[HSE03] monoclinic KCeSiS4 [P2_1, no. 4] (remark: doubtful): calculated widest gap near the Fermi level = 2.898 eV; vs measured: band gap 2.68 eV (powder, diffuse reflectance)